DFT results

rVV10 predicts that Br2 H1 La1 [P63/mmc, no. 194] (remark: without LO-TO splitting) has a highest-frequency Γ mode without LO–TO splitting of 997 1/cm.
DFT (PBEsol) gives HfPd6Zn intermetallic [P4/mmm, no. 123] an electronic density of states near the Fermi level (within about 0.2 eV) of 0.804 states/eV per atom, a modulus of rigidity (Hill average) of 66.83 GPa, a VRH-averaged elastic modulus E of 179.4 GPa, an elastic tensor component C11 of 244.1 GPa, an elastic tensor component C12 of 159.2 GPa and an elastic tensor component C13 of 166.8 GPa.
PET-OMAD-S (machine-learned potential) predicts that hexagonal ZnSe (at 3 gigapascals) has a modulus of rigidity (Hill average) of 27.33 GPa, a VRH-averaged elastic modulus E of 73.05 GPa, an elastic tensor component C11 of 112.5 GPa, an elastic tensor component C12 of 59.67 GPa, an elastic tensor component C13 of 47.32 GPa and an elastic tensor component C33 of 135.9 GPa. In experiments on ZnSe (F-43m) at ambient pressure, the shear modulus is 28.5 GPa (polycrystal) and the Young's modulus is 75.4 GPa (polycrystal, ultrasonic pulse-echo overlap).
DFT (PBEsol) predicts that cadmium zinc oxide (Cd3ZnO4) [P-43m, no. 215] (biaxial ε_∥ = -0.5%, (110) plane) has an E_strained − E_unstrained of 0.281 meV per atom and a half-trace of the in-plane stress tensor (compression negative) of -0.603 GPa.
rev-vdW-DF2 gives Sr2RuGa intermetallic [R3m, no. 160] (at 4.5 gigapascals) an atomic volume of 28.1 A^3/atom.
HSE03 predicts that SrNiAuGa intermetallic [R3m, no. 160] has an atomic volume of 21.9 A^3/atom.
DFT (PBEsol) predicts that cesium rubidium gold iodide (Cs3Rb3Au4I2) [C2/m, no. 12] has a computed energy gap of 2.67 eV.
optB88-vdW predicts that V4In3 intermetallic [P6/mmm, no. 191] (at the lattice parameters of Ti4In3) (remark: doubtful) has a total magnetic moment per atom of 0.44 μB/atom.